Calculated properties

ZrLiPb$_2$ in #129
functional: PET-MAD-S 1.6 (machine-learned potential)
remark: without LO-TO splitting
highest Γ-point phonon frequency: 380 cm^-1

LiC in Immm, -1% biaxial strain in the (001) plane
functional: MACE-MPA-0 (machine-learned potential)
remark: without LO-TO splitting
highest Γ-point phonon frequency: 1766 cm^-1
experiment: unstrained LiC (Immm): highest zone-centre phonon 1872 cm⁻¹ (powder, Raman at room temperature)

ordered Mg$_{0.25}$Zn$_{0.75}$S in #156, (0001) biaxial strain, ε = +3%
functional: PBEsol
remark: without LO-TO splitting
highest Γ-point phonon frequency: 370 cm^-1

Ca$_2$PbBr$_6$ in #164
functional: SevenNet-0 (machine-learned potential)
remark: without LO-TO splitting
highest Γ-point phonon frequency: 170 cm^-1

A-type yttrium oxide
functional: MACE-MPA-0 (machine-learned potential)
remark: without LO-TO splitting
highest Γ-point phonon frequency: 469 cm^-1
experiment: Y2O3 (Ia-3): highest zone-centre phonon 592 cm⁻¹ (powder, Raman)

ordered Hf$_{0.5}$Zr$_{0.5}$O$_2$ in #115, (001) biaxial strain, ε = -0.8%
functional: PBE
remark: without LO-TO splitting
highest Γ-point phonon frequency: 657 cm^-1

tetragonal cesium superoxide, (001) biaxial strain, ε = -3.6%
functional: LDA
remark: without LO-TO splitting
highest Γ-point phonon frequency: 1200 cm^-1
experiment: unstrained CsO2 (I4/mmm): highest zone-centre phonon 1136 cm⁻¹ (single crystal, Raman)

InSnTe2 in P4/mmm
functional: LDA
remark: without LO-TO splitting
highest Γ-point phonon frequency: 106 cm^-1

Ga$_3$ScO$_6$ in #146
functional: GFN1-xTB (tight binding)
remark: without LO-TO splitting
highest Γ-point phonon frequency: 591 cm^-1

GdScAlN3 in Imm2
functional: PET-OMat-S+D3(BJ) (machine-learned potential)
remark: without LO-TO splitting
highest Γ-point phonon frequency: 624 cm^-1

bismuth oxysulfide (Bi$_2$O$_2$S) in #139
functional: PBEsol
remark: without LO-TO splitting
highest Γ-point phonon frequency: 455 cm^-1

CrMn$_2$AlN in #123
functional: PET-OMat-S (machine-learned potential)
remark: without LO-TO splitting
highest Γ-point phonon frequency: 665 cm^-1

ordered Mg$_{0.5}$Zn$_{0.5}$O in #160, (0001) biaxial strain, ε = -0.8%
functional: PBE
remark: without LO-TO splitting
highest Γ-point phonon frequency: 534 cm^-1

Al4PN3 in P-43m
functional: PET-MAD-S 1.6 (machine-learned potential)
remark: without LO-TO splitting
highest Γ-point phonon frequency: 607 cm^-1

Mg$_2$SnGeO$_6$ in #146
functional: MACE-MPA-0 (machine-learned potential)
remark: without LO-TO splitting
highest Γ-point phonon frequency: 633 cm^-1

cubic boron nitride
functional: GFN1-xTB (tight binding)
remark: without LO-TO splitting
highest Γ-point phonon frequency: 1007 cm^-1
experiment: highest zone-centre phonon 1056 cm⁻¹ (zinc blende (cubic), Raman scattering)

In5PAs4 in I-4, -2% biaxial strain in the (001) plane
functional: GFN1-xTB (tight binding)
remark: without LO-TO splitting
highest Γ-point phonon frequency: 337 cm^-1

Sc$_2$YAlN$_4$ in #123
functional: PBEsol
remark: without LO-TO splitting
highest Γ-point phonon frequency: 775 cm^-1

Ga3Al2P5 in R3m
functional: PBE
remark: without LO-TO splitting
highest Γ-point phonon frequency: 453 cm^-1

CaCuP in #194, uniaxial strain ε = +1.5% along [0001]
functional: PBEsol
remark: without LO-TO splitting
highest Γ-point phonon frequency: 311 cm^-1

2H-SnS2 in P-3m1
functional: PBE+D3(BJ)
remark: without LO-TO splitting
highest Γ-point phonon frequency: 334 cm^-1
experiment: highest zone-centre phonon 339 cm⁻¹ (single crystal, room-temperature far-infrared reflectivity)

AgAuS in #63
functional: LDA
remark: without LO-TO splitting
highest Γ-point phonon frequency: 288 cm^-1

TiC$_3$O$_8$ in #12
functional: PBE
remark: without LO-TO splitting
highest Γ-point phonon frequency: 1051 cm^-1

Cd2PI in P3m1, +3% uniaxial strain along [11-20]
functional: LDA
remark: without LO-TO splitting
highest Γ-point phonon frequency: 309 cm^-1